AlGaN$_2$ (P$\bar{4}$m2), -0.8% biaxial strain in the (001) plane; QSGW (remark: doubtful: the differences between the cells may be largely numerical noise or rounding); calculated band gap E$_g$ 5.13 eV
TiCu$_4$Te$_4$ (I$\bar{4}$2m), +1.5% uniaxial strain along [110]; LDA; calculated band gap E$_g$ 0.90 eV
SrSiTeO$_6$ (P$\bar{6}$c2); r²SCAN+D3(BJ)-ATM; calculated band gap E$_g$ 4.22 eV
Al$_4$Cu$_2$Ir (Cmmm); r²SCAN+SOC; calculated band gap E$_g$ 0.00 eV
SnSb$_2$S$_2$Te$_2$ (R3m), +0.8% uniaxial strain along [1-100]; PBE0-1/3; calculated band gap E$_g$ 0.43 eV
TiO2-II (Pbcn), +2.4% uniaxial strain along [010]; HISS; calculated band gap E$_g$ 4.90 eV [experiment: TiO2 (Pbcn): band gap = 3.18 eV (powder, nanostructure, valence-loss EELS and UV-VIS diffuse reflectance)]
AlGa$_3$SbAs$_3$ (Pmm2); vdW-DF3-opt1; calculated band gap E$_g$ 0.23 eV
gallium(III) arsenide (P4$_2$/mnm), +3.6% biaxial strain in the (001) plane; GW (G0W0 from HSE06); calculated band gap E$_g$ 1.02 eV [experiment: unstrained GaAs (phase not stated): band gap = 1.4 eV (cesiated surface)]
ZnMg$_7$O$_8$ (Pmmm); PBEsol+D3(BJ); calculated band gap E$_g$ 3.88 eV
aluminium antimonide, +2% uniaxial strain along [110], other dimensions held; GGA-PBEsol; calculated band gap E$_g$ 1.03 eV [experiment: unstrained AlSb (cubic, F-43m): band gap = 1.62 eV (298 K)]
As$_2$TeSeCl$_2$ (P$\bar{1}$); rVV10; calculated band gap E$_g$ 0.84 eV
Li2RbPS4 (I-42m, No. 121); DD-RSH-CAM; calculated band gap E$_g$ 4.65 eV
kesterite CZGS, -1.5% biaxial strain in the (110) plane; HSE06; calculated band gap E$_g$ 2.06 eV [experiment: unstrained Cu2ZnGeS4 (I-4): band gap = 2.25 eV (single crystal, spectroscopic ellipsometry at room temperature)]
InMn (P6/mmm), +2% uniaxial strain along [11-20]; HSE06; calculated band gap E$_g$ 0.00 eV
Y$_4$Te$_3$S$_4$ (C2/m), +1.2% shear strain between [100] and [010]; r²SCAN; calculated band gap E$_g$ 1.72 eV
Ni$_2$SrB$_2$N (I4/mmm); HSE06; calculated band gap E$_g$ 0.00 eV
Al$_2$Ga$_5$P$_4$As$_3$ (R3m); DD-r²SCANH+SOC; calculated band gap E$_g$ 2.03 eV
PbCa$_3$Sr$_3$S$_8$ (R$\bar{3}$m); DD-r²SCANH+SOC; calculated band gap E$_g$ 1.55 eV
magnesium telluride (F$\bar{4}$3m); TPSS; calculated band gap E$_g$ 2.73 eV [experiment: band gap = 3.6 eV]
AlCd$_2$AgSe$_4$ (I$\bar{4}$2m); LDA; calculated band gap E$_g$ 0.68 eV
ZnMg$_2$N$_2$ (I4/mmm); r²SCAN0; calculated band gap E$_g$ 2.28 eV
ScK$_3$Cl$_6$ (R$\bar{3}$), +2.4% uniaxial strain along [0001]; r²SCAN; calculated band gap E$_g$ 4.66 eV
TaAlSn$_2$O$_6$ (R$\bar{3}$); GGA-PBEsol; calculated band gap E$_g$ 1.82 eV
Ca2MgGa3 (R-3m), on the lattice of Ca2MgAl3; r²SCAN+D3(BJ)-ATM; calculated band gap E$_g$ 0.00 eV